{"compound": "scheelite-type CaWO4", "method": "PBE+U", "ion-clamped dielectric constant": 3.73, "experiment": "electronic permittivity = 3.4 (in the basal plane)"}
{"compound": "pyrite-type SiP2", "space_group": "Pa-3", "method": "PBE0", "formation energy per atom [eV/atom]": -0.1}
{"compound": "tetragonal NdTe2", "space_group": "P4/nmm, no. 129", "method": "HSEsol", "atomic volume [Å^3/atom]": 30, "experiment": "volume = 29.30 Å³/atom (diffraction)"}
{"compound": "cubic TiRh3", "space_group": "Pm-3m, no. 221", "method": "SCAN", "formation energy per atom [eV/atom]": -0.7}
{"compound": "Ca2ZnSi2O7", "space_group": "P-421m", "method": "r²SCAN0", "εs": 10, "experiment": "static permittivity = 11 (polycrystal, microwave measurement)"}
{"compound": "Cu6Sn5", "space_group": "C2/c", "method": "PBE", "elastic stiffness constant C33 [GPa]": 126, "elastic stiffness constant C44 [GPa]": 29.7, "elastic stiffness constant C66 [GPa]": 34.5}
{"compound": "cubic BN", "method": "HSE06", "formation energy per atom [eV/atom]": -1.3, "experiment": "formation enthalpy = -266.1 kJ/mol (cubic (c-BN), 298 K)"}
{"compound": "B2 YIr", "method": "HSEsol", "cell parameter a [Å]": 3.380, "experiment": "a = 3.4 Å (diffraction)"}